DFT results

| compound | space group | system | experiment | functional | computed electronic band gap [eV] |
|---|---|---|---|---|---|
| ScInO3(100) slab | C2/m | 11.5 Å film | - | PBE | 2.39 |
| SnGe2Si21 | Cm | - | - | PBE0@PBE | 1.65 |
| M'-yttrium tantalate(010) slab | - | 16.3 Å film | YTaO4 (P2/c): optical gap 5.1 eV (at an unstated temperature, from absorption and luminescence, on a powder) | PBE | 4.12 |
| NbWMo | - | (010) thin film, about 9 Å thick (on the ordered crystal's own axes), with Si for the outermost Mo | - | revPBE | 0.00 |